compound & space group & measured & method & remark & result \\
\hline
wurtzite MgS & - & - & GGA-PBEsol & - & computed minimum direct band gap 3.31 eV \\
pyrolusite (MnO2) & - & band gap = 0.26 eV (β) & HSE & - & computed minimum direct band gap 2.15 eV \\
YBe2B4O8(BO3) & Pna21 & - & HSE & - & computed minimum direct band gap 7.26 eV; computed Eg^SOC 7.25 eV \\
Ga2S3 & R-3c & Ga2S3 (Cc): band gap = 3.2 eV & HSE & - & computed minimum direct band gap 1.74 eV \\
ZnCu2SiTeSe3 & No. 8 & - & HSE & - & computed minimum direct band gap 1.37 eV; ρ 5.33 g/cm3; E_hull (compound itself excluded from the hull) 17 meV/atom \\
monazite-type NdAsO4 & - & - & HSE & 4f levels left out & computed minimum direct band gap 6.29 eV \\
BaLu2O4 & Pnma & - & HSE & - & computed minimum direct band gap 4.70 eV \\
ordered Ga0.2Al0.8Sb & No. 44 & Ga0.2Al0.8Sb (alloy, F-43m): band gap = 1.49 eV (300 K, cast ingot, p-type 8.6e17 to 2.8e18 cm-3, optical) & HSE & - & computed minimum direct band gap 1.81 eV; computed Eg^SOC 1.35 eV; ρ 4.46 g/cm3; E_hull (compound itself excluded from the hull) 2 meV/atom \\
TaGdO4 & No. 13 & - & HSE & - & computed minimum direct band gap 6.08 eV; computed Eg^SOC 5.63 eV \\
BeZn3S4 & No. 121 & - & r2SCANh & - & computed minimum direct band gap 4.04 eV; ρ 3.81 g/cm3; E_hull (compound itself excluded from the hull) 13 meV/atom \\
HgZnS2 & P-4m2 & - & HSE06+D3 & - & computed minimum direct band gap 1.64 eV; computed Eg^SOC 1.63 eV; ρ 6.26 g/cm3; E_hull (compound itself excluded from the hull) 18 meV/atom \\
β-SrGeP2O8 & - & - & HSE & - & computed minimum direct band gap 6.59 eV; computed Eg^SOC 6.43 eV \\
CoY3O6 & No. 148 & - & HSE & - & computed minimum direct band gap 4.51 eV \\
CdBa2TeO6 & No. 148 & CdBa2TeO6 (I4/m): band gap = 3.3 eV (powder, diffuse reflectance) & r2SCANh & - & computed minimum direct band gap 2.88 eV; ρ 6.97 g/cm3; E_hull (compound itself excluded from the hull) -72 meV/atom \\
PbTl4Se3 & No. 140 & PbTl4Se3 (tetragonal, P4/ncc): band gap = 0.34 eV (single crystal, ellipsometry / UV-vis diffuse reflectance) & HSE & - & computed minimum direct band gap 0.07 eV \\
α-CaZn2P2O8 & - & - & HSE & - & computed minimum direct band gap 5.94 eV \\